HSE06 predicts that monoclinic La6Bi3PTe2 (space group C2/m) has a theoretical E_gap of 0.00 eV. SevenNet-0 (machine-learned potential) predicts that tetragonal IrMn2Al3 (space group P4/mmm) has a Voigt–Reuss–Hill shear modulus of 29.26 GPa, a Young's modulus (Voigt–Reuss–Hill average) of 79.61 GPa, a C11 of 98.62 GPa, a C12 of 89.96 GPa, a C13 of 92.45 GPa and a C33 of 114.7 GPa. r2SCAN predicts that In2SbAs (space group P-4m2) (+1% uniaxial strain along [110], other dimensions held) has a mean nearest-neighbor separation of 2.739 Å, a minimum first-shell coordination distance d_min of Sb of 2.819 Å and a longest Sb–X distance (X = first-shell neighbor) of 2.821 Å. r²SCAN+D3(BJ) gives triclinic C3Se8 (space group P-1) a ρ of 4.255 g/cm^3, a mean nearest-neighbor separation of 1.905 Å, a unit cell dimension a of 4.490 Å, a cell parameter along the b axis of 9.670 Å, a c of 12.39 Å and a d_avg (Se site to first-shell neighbours) of 2.101 Å. LDA predicts that orthorhombic carbon ditelluride (CTe2) (space group Cmce) (under 2 GPa) has an electronic density of states near the Fermi level (within about 0.2 eV) of 0.076 states/eV per atom. MS2 gives Ge2SSe (space group Pmn21) (-0.8% biaxial strain in the (010) plane) (remark: doubtful) an electron effective mass of 0.30 m_0. MN12-SX gives monoclinic LiSeAsS (space group Cm) (biaxial ε∥ = -1%, (100) plane) a theoretical minimum direct energy gap of 0.978 eV and a median optical transition energy E_med of 1.617 eV. r2SCAN gives cubic Mg6SnO8 (space group Fm-3m) (biaxial ε∥ = +0.75%, (001) plane) a theoretical E_gap of 4.57 eV. rSCAN predicts that HfCo2Sn (space group Fm-3m) (on the lattice of TiCo2Sn) has a net magnetization of 0.50 μ_B/atom. In the lab, unstrained HfCo2Sn (Fm-3m) shows a saturation moment per atom of 0.5025 μB (polycrystal, SQUID magnetometry). r2SCAN gives monoclinic Sr2ZrIrO6 (space group C2/m) a mean bond length between the Zr site and its 6 nearest neighbours of 2.069 Å. LAK gives PbAl2O4 (space group P21/m) a directionally averaged hole effective mass (harmonic mean) of 0.885 m_0. N12 gives monoclinic C8H7SbO2 (space group P21) (remark: doubtful: it includes the strain energy of another functional's geometry) an enthalpy of formation of -0.10 eV atom⁻¹. PBEsol gives orthorhombic CsO2Cl (space group Cmcm) (biaxial ε∥ = -3%, (100) plane) a directionally averaged hole effective mass (harmonic mean) of 1.951 m_0, a strain energy per atom of 2.606 meV atom⁻¹ and a mean in-plane normal stress in the tension-positive convention of -0.520 GPa. HSE12s predicts that rhombohedral As4Te3 (space group R-3m) has a theoretical E_gap of 0.00 eV. r2SCAN predicts that monoclinic Hg2Zn3Se3Te2 (space group Cm) has an electron effective mass of 0.05 m_0. r2SCAN gives hexagonal Ti4InN2S (space group P-6m2) a theoretical E_gap of 0.00 eV. r2SCAN predicts that tetragonal Ru4PdGa5 (space group P4/mmm) has an enthalpy of formation of -0.41 eV atom⁻¹. r2SCAN predicts that NbMoCo (space group Cm) (at 2.5 GPa) has a unit cell dimension a of 8.048 Å, a cell parameter along the b axis of 7.469 Å, a c of 6.138 Å, a ρ of 9.458 g/cm^3, a mean nearest-neighbor separation of 2.535 Å and a minimum first-shell coordination distance d_min of Mo of 2.436 Å. TM gives rhombohedral As2Ga2S3Te3 (space group R3m) (biaxial ε∥ = +1%, (0001) plane) a theoretical E_gap of 0.00 eV. r2SCAN gives tetragonal NiPt3 (space group P4/nmm) a net magnetization of 0.32 μ_B/atom. r2SCAN gives Rh2Ni4In7Sn (space group Pm) a mean atomic volume of 18.9 Å³ per atom. PBEsol predicts that K3Tl2Br5 (space group I4/mmm) has an enthalpy of formation of -1.47 eV atom⁻¹. r²SCAN+rVV10 gives AgNi3Cu2 (space group P-3m1) a net magnetization of 0.24 μ_B/atom. r2SCAN predicts that Hf2TiW3C2 (space group P3m1) (+0.75% biaxial strain in the (0001) plane) has an electronic density of states near the Fermi level (within about 0.2 eV) of 0.862 states/eV per atom, a strain energy per atom of 1.824 meV atom⁻¹ and a mean in-plane normal stress in the tension-positive convention of 2.779 GPa. SevenNet-l3i5 (machine-learned potential) gives tetragonal neptunium (Np) (space group P4/nmm) (biaxial ε∥ = +3.6%, (001) plane) (remark: without LO-TO splitting) a highest phonon wavenumber at q = 0 (without LO–TO splitting) of 116 cm⁻¹. PBEsol predicts that tetragonal Pr2Hf2O5S2 (space group I4/mmm) (with the lattice vectors of Pr2Ti2O5S2) has a net magnetization of 0.36 μ_B/atom. sX-LDA gives tetragonal CsBe4As3 (space group P4/mmm) a theoretical minimum direct energy gap of 1.066 eV. N12-SX predicts that orthorhombic SbPOCl8 (space group Pnma) has a theoretical E_gap of 3.33 eV. r2SCAN predicts that orthorhombic Fe2CoPt2Ni3 (space group Pmmm) (under 4 GPa) has an electronic density of states near the Fermi level (within about 0.2 eV) of 0.417 states/eV per atom, a near-EF spin polarization of -28.13 % and a max. atomic spin moment ms of 3.241 μ_B. PBEsol predicts that monoclinic La4AgZn2Al (space group C2) has an enthalpy of formation of -0.27 eV atom⁻¹. r2SCAN predicts that monoclinic TaIr6Ni2 (space group C2/m) has a ρ of 19.30 g/cm^3, a mean nearest-neighbor separation of 2.653 Å, a unit cell dimension a of 8.484 Å, a cell parameter along the b axis of 3.810 Å, a c of 8.091 Å and a β (conventional cell) of 107.2 °. HSE06+D3(BJ) gives C6F6 (space group P21/c) a mean atomic volume of 13.0 Å³ per atom. Experiment gives C6F6 (I41/a) a volume of 12.62 Å³/atom (125 K, diffraction).